First-principles data

According to MEAM (force field), dhcp Pd (+1.6% strain along the [11-20] axis, no transverse cell relaxation) has a frequency of the lowest Γ-point optical mode (negative values denote imaginary frequencies) of 60.75 1/cm. At the PET-OMAD-S (machine-learned potential) level, Ca3MgTe4 (calcium magnesium telluride) (Pm-3m) shows an average volume per atom of 29.9 A^3/atom. At the HSE12s level, SrCaRh4Sn4 intermetallic (Cmmm) shows a calculated electronic band gap of 0.00 eV. According to MS2, CdN6 (cadmium nitride) (C2) has a calculated electronic band gap of 3.17 eV. At the r2SCAN level, B2 NiMn (Pm-3m) (-1.6% uniaxial strain along [110]) (remark: without LO-TO splitting) shows a highest phonon wavenumber at q = 0 (without LO–TO splitting) of 266 1/cm. When unstrained TaSe2 (P63/mmc) is measured, the band gap is 0 eV (a metal, no gap). According to HSE06+D3(BJ), 2H-TaSe2 ([1-100]–[0001] shear strain: +3.38%) has a calculated electronic band gap of 0.00 eV. At the MACE-MPA-0 (machine-learned potential) level, HfVP (hafnium vanadium phosphide) (P-62m) shows a K0 of 192 GPa. At the HSE06 level, NaHgInBr6 (sodium mercury indium bromide) (P312) shows a calculated electronic band gap of 2.99 eV. As measured, unstrained InSe (R3m) has a band gap of 1.26 eV (300 K, Photoluminescence). According to DD-RSH-CAM, γ-InSe (R3m) ([1-100]–[0001] shear strain: +1.5%) has a calculated electronic band gap of 1.48 eV. At the r²SCAN+rVV10 level, Hf2Pt2Se7Te (P3m1) shows a lattice parameter a of 3.770 Å, a unit-cell edge length c of 23.57 Å, a mass density of 8.169 g cm⁻³, an average nearest-neighbour interatomic distance of 2.611 Å, a minimum first-shell distance around Se of 2.522 Å and a maximum distance from Se to its first-shell neighbors of 2.675 Å. According to PET-OMAD-S (machine-learned potential), HgGaSe2 (mercury gallium selenide) (R-3m) has a K0 of 66 GPa. At the PBE0-1/3 level, LiThNSe (R-3m) (+6.75% shear strain between [11-20] and [1-100]) (remark: without LO-TO splitting) shows a highest phonon wavenumber at q = 0 (without LO–TO splitting) of 589 1/cm. At the PBEsol level, HgBe3S2Se2 (Pmm2) (+0.8% biaxial strain in the (001) plane) shows an average volume per atom of 18.1 A^3/atom. At the HSE06 level, ZrNbMo (P3m1) (remark: without LO-TO splitting) shows a highest phonon wavenumber at q = 0 (without LO–TO splitting) of 219 1/cm. According to HSE06, BaAlGaB2O7 (R3) (ε_[11-20] = +2.4%, uniaxial) has a calculated electronic band gap of 6.08 eV. According to SCAN, CsRbNaAlH6 (F-43m) (biaxial ε∥ = -0.5%, (001) plane) has an average volume per atom of 14.8 A^3/atom.